compound; symmetry; method; remark; mean density of states in a window of roughly ±0.2 eV centred on EF [states/eV per atom]; spin polarization around the Fermi energy [%]; largest on-site spin moment [μB]; measured
cubic CaCrO3; Pm-3m, no. 221; r²SCAN; not the ground state; 0.733; 100; 1.749; CaCrO3 (perovskite, Pnma): ordered moment = 1.2 μB (for Cr, quoted experimental value)